{"compound": "GaInZnMg2", "space_group": "P21/m, monoclinic", "method": "DFT-r2SCAN", "elastic stiffness C44 [GPa]": 17.9, "elastic stiffness C55 [GPa]": 29.5, "elastic stiffness C66 [GPa]": 27.0, "elastic stiffness C15 [GPa]": 0.1, "elastic stiffness C25 [GPa]": 0.8, "elastic stiffness C35 [GPa]": 5.8}
{"compound": "MoW3V4", "space_group": "Pmmm, orthorhombic", "method": "DFT-r2SCAN", "elastic stiffness C44 [GPa]": 102, "elastic stiffness C55 [GPa]": 44.9, "elastic stiffness C66 [GPa]": 43.7}
{"compound": "Ba2SmCu3O7", "space_group": "Pmmm", "method": "DFT-r2SCAN", "elastic stiffness C11 [GPa]": 231, "elastic stiffness C12 [GPa]": 122, "elastic stiffness C13 [GPa]": 70.3, "elastic stiffness C22 [GPa]": 259, "elastic stiffness C23 [GPa]": 67.0, "elastic stiffness C33 [GPa]": 170}
{"compound": "Rh4MnTi5", "space_group": "P4/mmm, tetragonal", "method": "DFT-r2SCAN", "elastic stiffness C11 [GPa]": 328, "elastic stiffness C12 [GPa]": 105, "elastic stiffness C13 [GPa]": 143, "elastic stiffness C33 [GPa]": 317, "elastic stiffness C44 [GPa]": 60.2, "elastic stiffness C66 [GPa]": 61.1}
{"compound": "Zn2ZrSc2", "space_group": "Cmcm, orthorhombic", "method": "DFT-r2SCAN", "elastic stiffness C44 [GPa]": 20.8, "elastic stiffness C55 [GPa]": 63.4, "elastic stiffness C66 [GPa]": 64.1}
{"compound": "CoSi2", "space_group": "Cmce, orthorhombic", "method": "DFT-r2SCAN", "elastic stiffness C44 [GPa]": 115, "elastic stiffness C55 [GPa]": 136, "elastic stiffness C66 [GPa]": 137}
{"compound": "Al10Fe2Th", "space_group": "Cmcm, orthorhombic", "method": "DFT-r2SCAN", "elastic stiffness C11 [GPa]": 231, "elastic stiffness C12 [GPa]": 39.3, "elastic stiffness C13 [GPa]": 44.5, "elastic stiffness C22 [GPa]": 227, "elastic stiffness C23 [GPa]": 40.4, "elastic stiffness C33 [GPa]": 207}
{"compound": "Ga3Ag4Mg", "space_group": "C2/m, monoclinic", "method": "DFT-r2SCAN", "elastic stiffness C46 [GPa]": -6.0}
{"compound": "NbLu3O7", "space_group": "P-1, triclinic", "method": "DFT-r2SCAN", "elastic stiffness C11 [GPa]": 315, "elastic stiffness C12 [GPa]": 123, "elastic stiffness C13 [GPa]": 122, "elastic stiffness C22 [GPa]": 263, "elastic stiffness C23 [GPa]": 99.2, "elastic stiffness C33 [GPa]": 295}
{"compound": "AlTe", "space_group": "Fmm2, orthorhombic", "method": "r2SCAN+rVV10", "remark": "elastically unstable", "elastic stiffness C44 [GPa]": -4.6, "elastic stiffness C55 [GPa]": 28.5, "elastic stiffness C66 [GPa]": 13.0}
{"compound": "Nb2TaSc3C6", "space_group": "C2/m, monoclinic", "method": "DFT-r2SCAN", "elastic stiffness C44 [GPa]": 180, "elastic stiffness C55 [GPa]": 179, "elastic stiffness C66 [GPa]": 184, "elastic stiffness C15 [GPa]": -13.6, "elastic stiffness C25 [GPa]": 14.3, "elastic stiffness C35 [GPa]": 0.6}
{"compound": "AlZnCuV", "space_group": "P4mm, tetragonal", "method": "DFT-r2SCAN", "elastic stiffness C11 [GPa]": 223, "elastic stiffness C12 [GPa]": 32.0, "elastic stiffness C13 [GPa]": 120, "elastic stiffness C33 [GPa]": 143, "elastic stiffness C44 [GPa]": 122, "elastic stiffness C66 [GPa]": 34.3}
{"compound": "PtRh2Fe5", "space_group": "I4/mmm, tetragonal", "method": "DFT-r2SCAN", "elastic stiffness C11 [GPa]": 328, "elastic stiffness C12 [GPa]": 108, "elastic stiffness C13 [GPa]": 172, "elastic stiffness C33 [GPa]": 254, "elastic stiffness C44 [GPa]": 109, "elastic stiffness C66 [GPa]": 46.5}
{"compound": "TiCoY2O6", "space_group": "P21/c, monoclinic", "method": "r2SCAN+U", "elastic stiffness C44 [GPa]": 111, "elastic stiffness C55 [GPa]": 79.6, "elastic stiffness C66 [GPa]": 72.2, "elastic stiffness C15 [GPa]": -0.5, "elastic stiffness C25 [GPa]": -3.0, "elastic stiffness C35 [GPa]": 7.5}
{"compound": "xenotime TmPO4", "method": "DFT-r2SCAN", "elastic stiffness C11 [GPa]": 309, "elastic stiffness C12 [GPa]": 34.2, "elastic stiffness C13 [GPa]": 107, "elastic stiffness C33 [GPa]": 403, "elastic stiffness C44 [GPa]": 87.6, "elastic stiffness C66 [GPa]": 23.3, "experiment": "C44 67 GPa (zircon, earlier measurement), C66 16 GPa (zircon, earlier measurement)"}
{"compound": "C2H6Br2SSe", "space_group": "P21/c", "method": "r2SCAN+rVV10", "elastic stiffness C11 [GPa]": 23.6, "elastic stiffness C12 [GPa]": 8.7, "elastic stiffness C13 [GPa]": 9.1, "elastic stiffness C22 [GPa]": 21.8, "elastic stiffness C23 [GPa]": 7.6, "elastic stiffness C33 [GPa]": 15.5}